PBE predicts that TiVO4 (100) (I-4m2) (7.5 Å film) has a work function φ of 4.72 eV.
revPBE predicts that IrCo2Ni (110) (Pmmm) (4.2 Å film) (remark: not the ground state) has a density of states N(E) averaged over approximately EF ± 0.2 eV of 1.448 states/eV per atom, a spin polarization P close to the Fermi level of -50.16 % and a largest on-site spin moment of 1.860 Bohr magnetons.
r2SCAN predicts that a neutral As monovacancy in ordered Al0.5Ga0.5P0.5As0.5 (Pmm2) (32-atom cell) has a computed highest occupied to lowest unoccupied eigenvalue gap of 0.000 eV.
PBE predicts that a neutral Ca monovacancy in scheelite-type CaZnF4 (24-atom cell) has an average outward breathing displacement of the defect's nearest neighbours of 0.296 Å and a maximum host-atom displacement of 0.562 Å.
PBE gives ordered BaZr0.5Ti0.5O3 (P4/mmm) a formation energy per atom of -3.21 eV per atom.
PBEsol gives LaFeGe3 (100) (I4mm) (6.5 Å film) a work function φ of 4.01 eV.
PBE gives W-site Sb (next to 6 S) in ordered W0.5Mo0.5S1.75Te0.25 (P3m1) (1 in 6) (remark: doubtful) a total magnetization of the cell of 0.082 Bohr magnetons and a largest on-site spin moment of 0.023 Bohr magnetons.
optB88-vdW gives a neutral Si monovacancy (next to 4 Hf and 2 Ta) in HfTaSi2 (P4/mmm) (32-atom cell) a density of states N(E) averaged over approximately EF ± 0.4 eV of 0.466 states/eV per atom.
PBEsol predicts that Ag2NbAsO6 (R32) (remark: doubtful: the cell and its end members may not have kept one structure) has an E_mix (ref. AgAsO3 and AgNbO3, both R-3c) of 28.39 meV per atom.
r2SCAN predicts that MgCdHgTe3 (Imm2) has a hole effective mass (harmonic mean over directions) of 0.228 m₀.
rSCAN predicts that Ba2SrTi3O9 (Amm2) (remark: doubtful: it includes the strain energy of another functional's geometry) has a formation energy per atom of -3.44 eV per atom.
LDA+U predicts that Mg12Zn4Te15I (R3m) (remark: doubtful) has a largest on-site spin moment of 0.000 Bohr magnetons.
AM05 predicts that Cu (110) (Fm-3m) (6.3 Å film) (remark: doubtful) has a density of states N(E) averaged over approximately EF ± 0.2 eV of 0.348 states/eV per atom.
LDA gives CoAg (11-20) (P-6m2) (5.3 Å film) a magnetic moment of 0.85 μB per atom.
r2SCAN predicts that a sheet of TaMoTe2Se2 has a formation energy per atom of -0.55 eV per atom.
PET-OMAD-S (machine-learned potential) predicts that TaSiAs (P4/nmm) has an atomic volume of 15.8 Å3/atom. Measurements on TaSiAs (P4/nmm) find a volume of 16.03 Å³/atom (diffraction).